CdI2-type HfSe2, +1.2% [11-20]/[0001] shear strain | rev-vdW-DF2 (remark: without LO-TO splitting) | ω_max(Γ) 209 cm-1
Pb2OSe in P-4m2 | LDA (remark: without LO-TO splitting) | ω_max(Γ) 175 cm-1
rock-salt BaSe in Fm-3m | PET-OMat-S (machine-learned potential) (remark: without LO-TO splitting) | ω_max(Γ) 99 cm-1; vs experimental value: highest zone-centre phonon = 100 cm⁻¹ (infrared reflection TO mode)
orthorhombic CdPbSeTe in Pmm2, no. 25 | GGA-PBE (remark: without LO-TO splitting) | ω_max(Γ) 146 cm-1
ZnO, uniaxial strain ε = -2% along [1-100] | LDA (remark: without LO-TO splitting) | ω_max(Γ) 559 cm-1; vs experimental value: unstrained ZnO (P63mc): highest zone-centre phonon = 551.7 cm⁻¹ (single crystal, 10 K, inelastic neutron scattering)
tetragonal BaSrMo2O6 in P4/mmm, no. 123 | PET-OMat-S (machine-learned potential) (remark: without LO-TO splitting) | ω_max(Γ) 526 cm-1
B1 GaN | LDA (remark: without LO-TO splitting) | ω_max(Γ) 243 cm-1; vs experimental value: GaN (F-43m): highest zone-centre phonon = 552 cm⁻¹
orthorhombic VSi in Cmmm, no. 65 | GGA-PBEsol (remark: without LO-TO splitting) | ω_max(Γ) 430 cm-1